Task: estimate the r²SCAN result for Ta5Cr4 (#139) (biaxially strained by -1% in the (110) plane).
Answer: mean density of states in a window of roughly ±0.2 eV centred on EF 0.798 states/eV per atom, E_strained − E_unstrained 2.977 meV per atom and average in-plane stress (σxx + σyy)/2 (tensile > 0) -3.172 GPa

As measured, Ta2CS2 (R-3m) has a = 3.276, c = 25.62 Å (3-layer polytype, powder).
Q: What does r2SCAN+D3(BJ) give for 3R-tantalum carbosulfide?
A: The lattice constant a is 3.273 Å, the lattice constant c is 25.57 Å, the ρ_calc is 9.198 g/cm³, the average nearest-neighbour interatomic distance is 2.328 Å, the d_min(C–first shell) is 2.228 Å and the largest C–ligand distance in the first coordination shell is 2.228 Å.

Q: What does HSEsol give for MnCo2Tl3 (#123)?
A: The calculated E_gap is 0.00 eV.

Q: What does MACE-MPA-0 (machine-learned potential) give for ordered Mg0.5Cd0.5Pd2Ga (#123) (remark: without LO-TO splitting)?
A: The ω_max(Γ) is 268 1/cm.